Simulation summary

## Hg3SeTe2 in Imm2, no. 44, pH: 7
a Pourbaix diagram (r2SCAN+rVV10, with tabulated energies of ions and oxides) results
Pourbaix decomposition energy at pH 7 and 1.23 V: 2.04 eV per atom
atomic fraction lost to dissolution or gas evolution at pH 7 and 1.23 V (excluding O and H): 33 %
PBR based on oxygen-containing solid products (pH 7, 1.23 V): 1.3

## LaMo2O6 in P2_1, no. 4
derived from Berry phases for the Born charges (r2SCAN+U) results
maximum principal-axis Born charge Z* for Mo: 7.38 e

## BeTe2Zn in I-42d, no. 122
DFT (r2SCAN) results
r2SCAN-calculated ε_inf: 7.39

## GaLa2N3 in C2/c, no. 15
DFT (r2SCAN) results
density: 6.92 g/cm^3
E_compound − E_competing phases: -26 meV per atom
cohesive energy Ec: 5.44 eV per atom
measured: GaLa2N3 (phase not stated): density = 6.97 g/cm³ (167 K, calculated from X-ray cell)

## InLuO3 in P6_3cm, no. 185
DFT (r2SCAN) results
density: 8.29 g/cm^3
E_compound − E_competing phases: 33 meV per atom
cohesive energy Ec: 5.87 eV per atom
measured: density = 8.3 g/cm³

## Ag2GaAlSe2S2 in C2
DFT (r2SCAN) results
cell volume per atom: 23 Å3/atom

## Er4SiTe3 in Cmmm
DFT (r2SCAN) results
hyperbolic bandwidth: 0.00 eV
CIELAB chroma C*ab: 4
CIE L*: 63
a* (redness/greenness): -2
yellowness (b*): 4
smallest eigenvalue of the plasma frequency tensor: 3.39 eV

## cubic Na3PSe4 in I-43m
r2SCAN+rVV10 results
formation energy from the elements: -0.9 eV per atom